Simulation summary

compound, symmetry, case, functional, remark, result, measured
Ni, -, under uniaxial strain of -0.75% in the [111] direction, PBEsol+DMFT, -, largest lasting moment of a d shell in the paramagnet 0.313 μB; largest instantaneous moment of a d shell 1.038 μB; mass enhancement of the quasiparticles 2.231, -
NiZn2Cu5, Pmmm, -, DFT-LDA, -, density of states within about 0.2 eV of the Fermi level 0.372 states/eV per atom, -
scheelite SrWO4, #88, applied [001]–[100] shear of +3%, GW (G0W0 from HSE06), -, calculated band gap 7.12 eV, -
CaZrPb2O6, #216, using the CaTiPb2O6 cell parameters, DFT-LDA, -, calculated smallest direct gap 3.139 eV, -
BiSb3S3Te3, Pm, -, r2SCAN+D3(BJ), -, volume 29.8 Å³ per atom, -
Cu6In2SnSb, #187, -, r²SCAN, -, density of states within about 0.2 eV of the Fermi level 0.324 states/eV per atom, -
Ag4InSnSb2, #115, -, PET-MAD-S 1.6 (machine-learned potential), -, energy of formation 0.15 eV per atom, -
Al4InP2Sb3, Imm2, "+1.5% uniaxial strain along [001], other dimensions held", revPBE0, -, calculated smallest direct gap 2.134 eV, -
AgH2OCl, #51, ε_biax = -1% in the (001) plane, DFT-LDA, doubtful, hole mass (harmonic mean over directions) 1.061 m_e, -
Ru2Co3Ni, #6, pressure: 1.5 GPa, r²SCAN, -, longest distance from Ni to its first shell of neighbours 2.625 Å; change in volume -0.603 %, -
RbIF6, #166, -, HSE, -, calculated smallest direct gap 5.206 eV; median energy of the optical transitions 9.539 eV, -
Cu4ZnCdAl2Te8, Amm2, +1% biaxial strain in the (001) plane, r²SCAN, -, longest distance from Cd to its first shell of neighbours 2.801 Å; strain normal to the (001) plane -1.403 %, -
Ba2GaNbO6, #225, -, MACE-MPA-0+D3(BJ) (machine-learned potential), -, energy of formation -2.84 eV per atom, -
NaLiB2C2, #187, under uniaxial strain of +2% in the [0001] direction, HSE06@PBE, -, calculated smallest direct gap 1.828 eV, -
epsilon-NbN, #194, pressure: 6 GPa, r²SCAN, -, volume 10.6 Å³ per atom, NbN (Fm-3m) at ambient pressure: volume 10.50 Å³/atom (diffraction)
YBiO3, #164, -, r²SCAN, -, volume 14.5 Å³ per atom, -